[r²SCAN] La₄CuIn₁₂ (Im3̄m, #229): average volume per atom = 25.9 Å^3/atom
[r²SCAN+U] Mg₂FeGaMo₂O₈ (Imm2, #44): average volume per atom = 11.1 Å^3/atom
[r²SCAN] PbF2 (I41/amd): average volume per atom = 23.4 Å^3/atom; vs experiment: PbF2 (Fm-3m): volume = 17.38 Å³/atom (diffraction)
[r²SCAN+U] NaCaCoF₆ (P3̄1c, #163): average volume per atom = 13.4 Å^3/atom
[r²SCAN+rVV10] Mo₃Te₅ (P1̄, #2): average volume per atom = 27.3 Å^3/atom
[r²SCAN] Ge₂Si (P3̄m1, #164): average volume per atom = 21.8 Å^3/atom
[r²SCAN] Ca₅Hf₃Ge₆SiTeO₂₈ (Pm, #6): average volume per atom = 10.7 Å^3/atom
[r²SCAN] La₄Nb₆O₁₉ (I23, #197): average volume per atom = 13.1 Å^3/atom